First-principles data

crystal, space group, case, theory, remark, result, measured
cubic SrTiIrAl, "F4̄3m, no. 216", -, N12, -, lowest optical phonon at the zone centre (negative if imaginary) 117.2 cm⁻¹; birefringence (extraordinary less ordinary index) 0.000, -
orthorhombic Sc₃BiO₇, "Cmcm, no. 63", -, SevenNet-0 (machine-learned potential), -, lowest optical phonon at the zone centre (negative if imaginary) -129.2 cm⁻¹, -
rhombohedral Cd₅SSe₃Te, "R3m, no. 160", -, PET-OMat-S (machine-learned potential), -, lowest optical phonon at the zone centre (negative if imaginary) -29.73 cm⁻¹, -
cubic V₇Ru, "Im3̄m, no. 229", -, hybrid DFT (HSE06), -, lowest optical phonon at the zone centre (negative if imaginary) 168.0 cm⁻¹, -
tetragonal CoIrSi₄, "P4/mmm, no. 123", -, DFT (r2SCAN), -, lowest optical phonon at the zone centre (negative if imaginary) 139.5 cm⁻¹, -
orthorhombic La₆Zn₄CdSi, "Cmmm, no. 65", -, PET-MAD-S 1.6 (machine-learned potential), -, lowest optical phonon at the zone centre (negative if imaginary) -27.59 cm⁻¹, -
cubic NbAg₇, "Fm3̄m, no. 225", -, WC, -, lowest optical phonon at the zone centre (negative if imaginary) 71.32 cm⁻¹, -
half-Heusler MgCuSb, "F4̄3m, no. 216", (001) plane strained biaxially by +1.5%, PET-OMat-S (machine-learned potential), -, lowest optical phonon at the zone centre (negative if imaginary) 145.3 cm⁻¹, -
tetragonal ZnTa₄In₅, "P4/mmm, no. 123", -, DFT-PBEsol, -, lowest optical phonon at the zone centre (negative if imaginary) -32.61 cm⁻¹, -
CoAg6, R-3m, -, MACE-MPA-0 (machine-learned potential), -, lowest optical phonon at the zone centre (negative if imaginary) 27.87 cm⁻¹, -
tetragonal FeCu₄S₅, "I4̄, no. 82", -, MACE-MPA-0 (machine-learned potential), -, lowest optical phonon at the zone centre (negative if imaginary) 79.22 cm⁻¹, -
PtAl4Pb, P4/mmm, -, BEEF-vdW, -, lowest optical phonon at the zone centre (negative if imaginary) 48.14 cm⁻¹, -
monoclinic C₇Br₅N, "Pc, no. 7", -, rVV10, -, lowest optical phonon at the zone centre (negative if imaginary) 14.84 cm⁻¹, -
tetragonal In₃P₂As, "I4̄m2, no. 119", -, MACE-MPA-0 (machine-learned potential), -, lowest optical phonon at the zone centre (negative if imaginary) 60.81 cm⁻¹, -
trigonal CdBe₂ZnS₄, "P3m1, no. 156", -, DFT-PBEsol, -, lowest optical phonon at the zone centre (negative if imaginary) 45.33 cm⁻¹; mean electronic relative permittivity 5.857; long-wavelength refractive index (mean over directions) 2.420, -
Ta3CoPd2Ge3, Amm2, -, MACE-MPA-0 (machine-learned potential), -, lowest optical phonon at the zone centre (negative if imaginary) 59.06 cm⁻¹, -
triclinic C₄₀H₆₀N₂O₆, "P1̄, no. 2", external pressure of 4 GPa, r²SCAN+D3(BJ), doubtful: the cell isn't fully relaxed, lowest optical phonon at the zone centre (negative if imaginary) 63.21 cm⁻¹, -
tetragonal Ti₄CrMoNi₂, "P4/mmm, no. 123", -, DFT-PBEsol, -, lowest optical phonon at the zone centre (negative if imaginary) 106.2 cm⁻¹, -
tetragonal TaW₄Mo₄, "I4/mmm, no. 139", -, EAM (force field), -, lowest optical phonon at the zone centre (negative if imaginary) 103.8 cm⁻¹, -
rhombohedral MgGa₂SnO₆, "R3, no. 146", -, SevenNet-0 (machine-learned potential), -, lowest optical phonon at the zone centre (negative if imaginary) 141.8 cm⁻¹, -
orthorhombic Mg₄SnTe₅, "Imm2, no. 44", -, PET-OMat-S (machine-learned potential), -, lowest optical phonon at the zone centre (negative if imaginary) 24.19 cm⁻¹, -
orthorhombic La₄NbSe₂S, "Fmmm, no. 69", -, SevenNet-l3i5 (machine-learned potential), -, lowest optical phonon at the zone centre (negative if imaginary) -68.23 cm⁻¹, -
tetragonal Ti₈AsP₃Sb₄, "I4/mmm, no. 139", -, MACE-MPA-0 (machine-learned potential), -, lowest optical phonon at the zone centre (negative if imaginary) -78.56 cm⁻¹, -
monoclinic C₂H₄N₂S₂, "P2₁/c, no. 14", external pressure of 4 GPa, r²SCAN+D3(BJ), -, lowest optical phonon at the zone centre (negative if imaginary) 90.36 cm⁻¹, -
tetragonal trinickel boride, "I4̄2m, no. 121", -, MACE-MPA-0 (machine-learned potential), -, lowest optical phonon at the zone centre (negative if imaginary) -57.08 cm⁻¹, -
cubic MgScIr₄, "F4̄3m, no. 216", -, MACE-MPA-0 (machine-learned potential), -, lowest optical phonon at the zone centre (negative if imaginary) 22.85 cm⁻¹, -
tetragonal MnCo₂InN, "P4/mmm, no. 123", -, DFT-PBEsol, -, lowest optical phonon at the zone centre (negative if imaginary) 147.3 cm⁻¹, -
cubic Pb₂TiSnO₆, "Fm3̄m, no. 225", -, MACE-MPA-0 (machine-learned potential), -, lowest optical phonon at the zone centre (negative if imaginary) -142.5 cm⁻¹, -
tetragonal BaIn₆Pb₂, "P4/mmm, no. 123", -, DFT-PBEsol, -, lowest optical phonon at the zone centre (negative if imaginary) 13.31 cm⁻¹, -
rhombohedral AlB₄N₃As₂, "R3m, no. 160", -, PET-MAD-S 1.6 (machine-learned potential), -, lowest optical phonon at the zone centre (negative if imaginary) 92.07 cm⁻¹, -
monoclinic sodium bismuth titanate, "C2/c, no. 15", -, DFT-PBEsol, -, lowest optical phonon at the zone centre (negative if imaginary) 31.92 cm⁻¹; mean electronic relative permittivity 4.462; long-wavelength refractive index (mean over directions) 2.112, "NaBiTi2O6 (alloy, R3c): refractive index 2.321 (film, transmission fringes)"
FePt3Ni12, P4/mmm, -, MACE-MPA-0 (machine-learned potential), -, lowest optical phonon at the zone centre (negative if imaginary) 66.66 cm⁻¹, -